Computed values

Ag₅Ge₂ [R3̄m], under biaxial strain of +0.5% in the (101̄0) plane by GGA-PBEsol => density of states within about 0.2 eV of the Fermi level 0.317 states/eV per atom, energy relative to the unstrained cell 0.181 meV/atom, mean in-plane stress, positive in tension 0.365 GPa
SbMnSe₃ [C2/m] by HSE06 => net magnetic moment 0.0 μB/atom
InGa₂Al₃P₆ [Pm] by PET-OMat-S+D3(BJ) (machine-learned potential) => volume 21 Å³/atom
spinel Sn₃N₄ by RPBE (remark: doubtful: it includes the strain energy of another functional's geometry) => formation energy 0.4 eV/atom
In₃Ga₄P₇ [R3m], under biaxial strain of -4.5% in the (0001) plane by PET-OMat-S (machine-learned potential) => energy relative to the unstrained cell 46.65 meV/atom, mean in-plane stress, positive in tension -7.591 GPa
MnTiO₃-II by LDA => net magnetic moment 0.0 μB/atom
L12 AlNi₃ by GGA-PBEsol => density of states within about 0.2 eV of the Fermi level 0.904 states/eV per atom, spin polarisation near the Fermi level -39.08 %, largest spin moment on one atom 0.239 μB, Drude plasma energy (mean over directions) 4.392 eV, resistivity times mean free path, ρλ (mean over directions) 9.495 10⁻¹⁶ Ω m²; vs lab value: ordered moment 0.075 μB (cubic Cu3Au type (L1_2), for Ni, magnetisation)
Mg2HgZnO4 [I4mm] by GGA-PBEsol => density of states within about 0.4 eV of the Fermi level 0.070 states/eV per atom
SnGe₃ [P3m1], [11̄00]–[0001] shear strain: +4.5% by GFN1-xTB (tight binding) => energy relative to the unstrained cell 3.690 meV/atom, shear stress 0.992 GPa
YLuSi2O7 [C2], +1.6% biaxial strain in the (001) plane by GGA-PBE => mean electron effective mass 0.50 m_e
wurtzite HgTe by B3LYP (remark: doubtful: the k-mesh, or the interpolation on it, may be too coarse) => calculated smallest direct gap 0.492 eV; vs lab value: HgTe (F-43m): band gap 0 eV (a semimetal, at an unstated temperature)
Sn₃SiO₈ [P2/m] by GGA-PBE => density 6.210 g/cm³, mean distance to the nearest neighbour 1.959 Å, lattice constant a 4.656 Å, lattice constant b 3.127 Å, lattice constant c 9.407 Å, β of the conventional cell 91.13 °
YLuAl2O6 [P-3m1] by MACE-MPA-0 (machine-learned potential) => volume 12 Å³/atom
Na₃VO₄ [I4̄2m], under biaxial strain of +1.6% in the (001) plane by GGA-PBEsol => strain normal to the (001) plane -2.169 %
Pt₄GeSi₃ [Pm], uniaxial strain ε = +0.8% along [010] by WC => density of states within about 0.2 eV of the Fermi level 0.244 states/eV per atom
MgIr4O8 [R3m] by GGA-PBEsol => formation energy -0.7 eV/atom
NbSSe, two-dimensional crystal by r2SCAN+rVV10 (remark: doubtful) => work function 6.0 eV
GeZrO₃ [I4/m], at 0.5 GPa by HSE06@PBE => calculated smallest direct gap 3.186 eV
NaCrO₂ [C2/m], uniaxial strain ε = -1.5% along [001] by GGA-PBEsol => net magnetic moment 0.0 μB/atom
Pd₈In₃Sn [P6̄m2], at 4 GPa by r²SCAN => change in volume -2.477 %
BaSrMgWO₆ [F4̄3m] by HSE06@PBE => calculated smallest direct gap 4.670 eV
Ta5TiC6 [C2/m], -1.5% biaxial strain in the (001) plane by r²SCAN => volume 11 Å³/atom
NbTiAlC [P6̄m2] by GGA-PBEsol => formation energy -0.7 eV/atom
HfVNb2Si8 [Imm2] by GGA-PBEsol => density of states within about 0.4 eV of the Fermi level 0.450 states/eV per atom